DFT results

half-Heusler YPdSb in F-43m
functional: r²SCAN+rVV10
K0: 99 GPa

Ti5ZnSb2 in I4/mcm
functional: r²SCAN+rVV10
K0: 129 GPa

LiCaAsO4 in Pnma, No. 62
functional: r2SCAN
K0: 67 GPa

Sc6Co2Sn in Immm
functional: r2SCAN
K0: 78 GPa

Tb11Rh4Cd9 in Cmmm, No. 65
functional: r2SCAN
K0: 69 GPa

LaPd5 in P6/mmm, No. 191
functional: r2SCAN
K0: 140 GPa

Ti2V4O9 in P-3c1, No. 165
functional: r²SCAN+U
K0: 209 GPa

DyNiGa in Pnma, No. 62
functional: r2SCAN
K0: 100 GPa

AgSb2Te4 in R-3m, No. 166
functional: r²SCAN+rVV10
K0: 38 GPa

YPd2O4 in I41/a
functional: r2SCAN
K0: 175 GPa

titanium tin carbide MAX phase in P6_3/mmc, No. 194
functional: r2SCAN
K0: 146 GPa
experiment: bulk modulus 152 GPa (211 MAX phase, hexagonal, powder, 300 K, high-pressure synchrotron XRD in DAC)

CaTb3Mn4O12 in Pm, No. 6
functional: r2SCAN
K0: 194 GPa

CdSnGeAsP in P1, No. 1
functional: r²SCAN+rVV10
K0: 62 GPa

SrTe3O8 in P4_2/m, No. 84
functional: r2SCAN
K0: 97 GPa

Mn2V3O8 in P63mc
functional: r2SCAN
K0: 148 GPa

InGeTe3 in R-3, No. 148
functional: r²SCAN+rVV10
K0: 27 GPa